Computed values

According to r²SCAN, Ti3MnCo4 (R-3m) has a volume of 12.9 Å³/atom. At the HSE06 with spin-orbit coupling, on the junction's k-mesh level, Ga4GeSb2Te (I-42m) (donors: 5, acceptors: 5, bias: 0.3) shows a calculated band gap of the junction's crystal, with spin-orbit coupling of 0.61 eV. At the r2SCAN+rVV10 level, BaAgBiSe3 (P21/m) shows a shear modulus of 22 GPa and a Young's modulus of 56 GPa. According to full matrix elements in PBEsol, on HSE06's bands, CuAu-ordered GaAlN2 has an electron mobility from full matrix elements of 1000 cm²/(V s). According to GGA-PBEsol, CoScTe (F-43m) has a density of 7.22 g/cm³ and an energy above competing phases of -16 meV/atom. At the r²SCAN level, MgZr5In3 (P63/mcm) shows a shear modulus of 54 GPa and a Young's modulus of 137 GPa. At the G₀W₀@r2SCAN, with spin-orbit coupling where it matters, averaged at 300 K, over all directions level, AgZnInSe3 (Cm) shows a mean hole mass by G0W0 of 0.653 mₑ. According to r2SCAN+U, 3R-CuGaO2 has a share of the heat-carrying phonons' scattering that is by four-phonon collisions at 300 K by the Boltzmann equation in r2SCAN+U of 14.0 %. At the an optimally tuned hybrid with spin-orbit coupling level, chalcopyrite CuGaS2 shows a calculated band gap of 2.33 eV. In the lab, CuGaS2 (I-42d) shows a band gap of 2.4 eV (chalcopyrite). According to r²SCAN, TbPdIn (P-62m) has a formation energy of -0.92 eV/atom. According to r²SCAN, the (001) facet of Tl2Mn3S6 (C2/m) has a work function of 3.71 eV. According to r2SCAN+rVV10, the (110) facet of BiPtSe (P213) has a work function of 4.96 eV. At the r2SCANh level, tetragonal AgInS2 shows a volume of 24.6 Å³/atom. In the lab, it shows a volume of 24.16 Å³/atom (diffraction). According to GGA-PBEsol, TaO (Pm-3m) has a shear modulus of 180 GPa and a Young's modulus of 447 GPa. At the r²SCAN level, NaSrP (P-62m) shows a formation energy of -0.99 eV/atom. At the r²SCAN level, Ta3Re (Fm-3m) shows a shear modulus of 78 GPa and a Young's modulus of 212 GPa. According to r2SCAN with the gap of HSE06, with independent particles, Ba4NdIr3O12 (C2/m) has a film's extinction coefficient k at 365 nm of 0.44 and a film's refractive index n at 365 nm of 1.34. At the r2SCAN+rVV10 level, the (011) surface of CuAsTe (Pnma) shows a surface energy of 0.50 J/m2. At the r2SCAN, from the optical spectrum level, Zr2NiGe2 (C2/m) shows a plasma energy of the free electrons of 2.68 eV. At the r²SCAN level, Ca6Al2O (C2/m) shows a density of 2.15 g/cm³, an energy above competing phases of 52 meV/atom, a cohesive energy of 3.32 eV/atom and a states at Fermi level of 0.36 per eV per atom. At the r2SCAN+rVV10 level, Li2BeSiS4 (Pc) shows a calculated Kane energy of the transition across the least direct gap of 0.00 eV. According to r2SCAN, with HSE06's ε∞, Gd2O2Te (I4/mmm) has a static dielectric constant of 22.4. At the r²SCAN level, Tb2Ni3Si5 (Ibam) shows a formation energy of -0.82 eV/atom. At the AMSET without the carriers' screening of phonons (r2SCAN's bands fitted to HSE06's, with spin-orbit coupling) level, Ca3HgO4 (Pmmn) shows a mobility of holes at 900 K by AMSET of 1 cm²/(V s), a peak power factor with holes at 900 K by AMSET of 7.8 μW/(cm K²), a Seebeck coefficient with 10¹⁹ holes per cm³ at 900 K by AMSET of 593 μV/K, a peak figure of merit with holes at 900 K for an assumed lattice of 0.55, a mobility of holes at 900 K by AMSET along the second-best axis of 0.0 cm²/(V s) and a rate at which polar phonons scatter holes in the pure crystal at 900 K of 904.6 per ps. According to r2SCAN+rVV10, with independent particles, Sc3As2S (Immm) has a film's extinction coefficient k at 193 nm of 1.77 and a film's refractive index n at 193 nm of 1.86. According to Boltzmann equation in r2SCAN+U, Li5MoBr8 (Cmmm) has a mean width of the phonons, as a share of their frequency, at 300 K by the Boltzmann equation in r2SCAN+U of 16.27 %. At the r²SCAN level, KC2N3 (P21/c) shows a bulk modulus of 21 GPa. According to phonons alone in r2SCAN, at 300 K, Hf6N (P-31m) has a mean free path of electrons at 300 K in r2SCAN of 3.5 nm. At the r²SCAN level, Li3Sc5Se8 (R-3m) shows a volume of 20.3 Å³/atom. At the r2SCAN, from the Fermi surface level, Sc2Cu2P3 (C2/m) shows a mean plasma frequency of 1.26 eV. According to r²SCAN, tephroite (Mn2SiO4) has a formation energy of -2.42 eV/atom. Experimentally, it has a formation enthalpy of -1730.5 kJ/mol (298 K). At the r²SCAN level, the (100) surface of HgCd2S3 (Imm2) shows a surface energy of 0.39 J/m2.